First-principles data

Crystal	Symmetry	System	Functional	Remark	Result	observed
In₃NiO₆	R-3, #148	-	r2SCAN+U	-	atomic volume 11.9 Å^3/atom	-
N₃Sc₂V	P-3m1, #164	-	the RPA on formation and cohesion (on r2SCAN's orbitals)	-	formation energy in the random phase approximation -1.72 eV atom⁻¹	-
Cu₃O₃Y	Im-3, #204	-	r²SCAN	-	calculated band-gap energy 1.48 eV	-
BMo₃	P-31m, #162	-	r²SCAN	-	atomic volume 13.8 Å^3/atom	-
BiSc₂Se₅	C2/m, #12	-	r2SCAN+rVV10	-	E_f -1.30 eV atom⁻¹	-
Co₃HfMn₃Ni	R-3m, #166	-	OFR2	-	ρ 9.55 g/cm3; electronic DOS g(EF) 0.30 per eV per atom	-
F₄FeLi₂	I4/mmm, #139	-	r2SCAN+U	-	ρ 2.79 g/cm3; formation energy with respect to competing phases 245 meV/atom	-
AlFeSi	Fdd2, #43	-	r²SCAN	-	magnetization M 0.33 μ_B/atom	-
Fe3ScO6	C2/c	-	r2SCAN+U	-	magnetization M 0.00 μ_B/atom	-
NbRuTe₆W	P-1, #2	-	r2SCAN+rVV10	-	E_f -0.33 eV atom⁻¹	-
W9Si	P4/mmm	-	r²SCAN	-	atomic volume 15.5 Å^3/atom	-
B₂C₅LiN	Imm2, #44	-	HSE06	-	calculated Eg^dir 1.73 eV	-
VPd3S	Cc	(100) surface	r²SCAN	perhaps lowered by a distortion	surface energy σ 0.56 J/m2	-
NZr₃	Pnma, #62	-	r²SCAN	-	ρ 6.53 g/cm3; formation energy with respect to competing phases 29 meV/atom; atomization energy per atom 6.48 eV atom⁻¹; electronic DOS g(EF) 0.71 per eV per atom	-
Nb4VO12	P1	-	r2SCAN+U	the magnetic order is undecided	maximum atomic magnetic moment μ_max 0.76 Bohr magnetons; saturation magnetization 0.05 T; energy by which FM order is favored over the best competing order 0.0 meV per magnetic atom	-
Sc₂Se₃	R-3c, #167	-	HSE06	-	calculated band-gap energy 2.01 eV	Sc2Se3 (Fddd): band gap 2.13 eV
Zn2MnWS6	P1	-	r2SCAN+rVV10	-	atomic volume 18.9 Å^3/atom	-
Co2NbSi	Cmcm	-	r²SCAN	-	maximum atomic magnetic moment μ_max 0.80 Bohr magnetons; saturation magnetization 0.00 T; absolute value of the spin polarization at EF 0.00 %; energy by which FM order is favored over the best competing order -12 meV per magnetic atom	-
O₂Si	C2/m, #12	-	HSE06	-	calculated Eg^dir 8.61 eV	O2Si (P42/mnm): optical gap 8.75 eV (single crystal, 290 K, optical absorption threshold)
Fe₄NiRh	P4/mmm, #123	-	r²SCAN	-	atomic volume 12.2 Å^3/atom	-
Cu3InO3	R-3c	-	r²SCAN	-	atomic volume 13.0 Å^3/atom	-
Ga2SnTe	R3m	-	r2SCAN+rVV10	-	magnetization M 0.00 μ_B/atom	-
Mo8O21	C2	-	r2SCAN+U	-	shear modulus G 39 GPa; elastic modulus (E) 93 GPa	-
LiO₃Ru	R3c, #161	-	r²SCAN	-	incompressibility 160 GPa	-
Co₁₃Pt₃	Imm2, #44	-	r²SCAN	-	atomic volume 11.7 Å^3/atom	-
Sb2TeS2	R3m	-	G0W0@r2SCAN (with r2SCAN's spin-orbit coupling added)	-	calculated G0W0+SOC direct band gap 0.52 eV; lowest direct bandgap relative to the fundamental bandgap (one-shot GW with spin-orbit interaction) 0.00 eV	-
Fe₇Hf₂Nb₂Rh	R3m, #160	-	r²SCAN	-	magnetization M 0.00 μ_B/atom	-
Ag₃NbS₅Zr	P-1, #2	-	r2SCAN+rVV10	-	atomic volume 19.9 Å^3/atom	-
B₃Br₂N₃Sb₂Te₂	P321, #150	-	diffusion Monte Carlo on cohesion (with LDA's fixed nodes, against r2SCAN+rVV10)	-	DMC correction to the cohesive energy -0.12 eV atom⁻¹	-
MgCd2ZnTe4	I-4	-	r²SCAN	-	magnetization M 0.00 μ_B/atom	-
AlB₂LuO₆	C2/c, #15	-	DD-RSH-CAM with spin-orbit coupling	-	offset of the lowest direct gap above the band gap calculated with DD-RSH-CAM 0.19 eV	-
La2Au3Sn	Pmm2	-	r²SCAN	-	ρ 10.86 g/cm3; formation energy with respect to competing phases 19 meV/atom; atomization energy per atom 4.45 eV atom⁻¹; electronic DOS g(EF) 0.55 per eV per atom	-